compound & symmetry & case & functional & volume [Å³/atom] & experiment \\
\hline
Si3GeC6 & Cm & +2.4% uniaxial strain along [100] & r²SCAN & 10.1 & - \\
ordered W0.5Mo0.5O3 & P4/mmm, No. 123 & under an applied pressure of 7.5 GPa & PET-OMAD-S (machine-learned potential) & 13.3 & - \\
VW2MoSe8 & Imm2, No. 44 & - & r²SCAN+D3(BJ) & 20.3 & - \\
C7H12Cl6N6O6 & C2, No. 5 & under an applied pressure of 1 GPa & PET-OMat-S+D3(BJ) (machine-learned potential) & 11.3 & C7H12Cl6N6O6 (C2) at ambient pressure: volume 12.30 Å³/atom (295 K, diffraction) \\
Ti4GeN2 & Cmcm, No. 63 & [100] axis strained uniaxially by +3% & r²SCAN & 12.5 & - \\
Ni5CuSb2 & R-3m, No. 166 & - & PBEsol & 12.7 & - \\
BaMgYTaO6 & F-43m, No. 216 & - & r²SCAN & 12.7 & - \\
Cr6WSi & Pm-3, No. 200 & - & PBEsol & 12.0 & - \\
ScZrP2 & R-3m, No. 166 & - & r²SCAN & 18.6 & - \\
ZrCo5 & F-43m & -2.4% uniaxial strain along [111] & EAM (force field) & 12.5 & - \\
Sc3Pd2Cu & P-3m1, No. 164 & - & PBEsol & 17.2 & - \\
ordered ZnW0.5Mo0.5N2 & P-6m2, No. 187 & - & PBEsol & 9.7 & - \\